First-principles data

Hf2Ti3B2C3 in Cm / LDA / calculated VBM–CBM gap 0.00 eV
WMo3O12, two-dimensional (2D) nanosheet / PBE (remark: doubtful) / valence band maximum below the vacuum level 8.11 eV
Hg4Se3S in P-43m, cell parameters taken from Cd4Se3S / PET-OMat-S (machine-learned potential) (remark: without LO-TO splitting) / ω_max(Γ) 226 cm⁻¹
Ta2WMo2 in Fmmm, uniaxial strain ∥ [001]: -0.8% / PBE / average DOS within approximately ±0.2 eV of the Fermi level 0.549 states/eV per atom
BaPbTi2O6 in Cm / HSE06 / calculated VBM–CBM gap 3.57 eV
PbSb in P4/mmm / PBEsol (remark: doubtful) / average DOS within approximately ±0.2 eV of the Fermi level 0.617 states/eV per atom / mean Fermi speed 11.26 10⁵ m/s
NaTaN2 in R-3m, ε_biax = +4.5% in the (0001) plane, all other strains zero / r²SCAN / calculated minimum direct band gap 1.998 eV
Li2TaNbO6 in C2/m / LDA / effective mass of electrons 1.39 m₀
MoVP2 in Imm2 / PBE / formation energy per atom -0.76 eV/atom
HfZrO4 in R-3m / PBEsol / a 3.571 Å / c 17.50 Å / D_calc 8.604 g cm⁻³ / mean nearest-neighbor separation 2.185 Å
HfMoC in Pnma / MACE-MPA-0 (machine-learned potential) / cell volume per atom 14.0 A^3/atom
ScAlN2 in R-3m, ε_biax = +2% in the (0001) plane, all other strains zero / LDA / calculated VBM–CBM gap 0.38 eV
ScCu2AlO4 in P-3m1 / PBE+U+D3(BJ)-ATM (remark: without LO-TO splitting) / ω_max(Γ) 743 cm⁻¹
BaAg2GeS4 in I-42m, +3% biaxial strain in the (001) plane / PET-OMat-S+D3(BJ) (machine-learned potential) / E(ε) − E(0) 12.19 meV/atom / average in-plane stress (tensile positive) 2.834 GPa
Sr4Sc2Co2O9 in Fmmm / PBE+U / calculated gap between occupied and unoccupied bands at the sampled k-points (may overestimate the band gap, reported as 0 below 0.1 eV) 2.59 eV
CdMgSTe in R3m / PBE / a 4.349 Å / c 21.57 Å / D_calc 4.179 g cm⁻³ / mean nearest-neighbor separation 2.627 Å / shortest bond length from S to its first coordination sphere 2.572 Å / maximum distance from S to its first-shell neighbors 2.578 Å
HfSnSi2O8 in I-4m2 / MACE-MPA-0 (machine-learned potential) / C44 85.31 GPa
CuO in P4_2/mmc, ε_biax = +3% in the (001) plane, all other strains zero / LDA / average DOS within approximately ±0.2 eV of the Fermi level 0.535 states/eV per atom / mean Fermi speed 3.094 10⁵ m/s / E(ε) − E(0) 18.43 meV/atom / average in-plane stress (tensile positive) 8.802 GPa
MgZnO2 in R-3m, under biaxial strain of -2% in the (0001) plane / PBE / cell volume per atom 9.6 A^3/atom
TaVO5 in P2/m, under 20 GPa pressure / PBE / calculated minimum direct band gap 1.008 eV
Rb2Co3SnF12 in R-3m / PBE+U / net magnetization 0.50 μB per atom
HfTaTiVSi8 in Cm, uniaxial strain ∥ [010]: +1% / PBEsol / a 15.28 Å / b-axis length 3.581 Å / c 7.130 Å / D_calc 6.566 g cm⁻³ / mean nearest-neighbor separation 2.494 Å / shortest bond length from Si to its first coordination sphere 2.349 Å
Rb2PdC2 in P-3m1 / PBE / cell volume per atom 27.3 A^3/atom [measured: volume 26.30 Å³/atom (diffraction)]
HfZr2TiO8 in Pmm2 / PBEsol / a 3.523 Å / b-axis length 3.524 Å / c 10.30 Å / D_calc 6.971 g cm⁻³ / mean nearest-neighbor separation 2.021 Å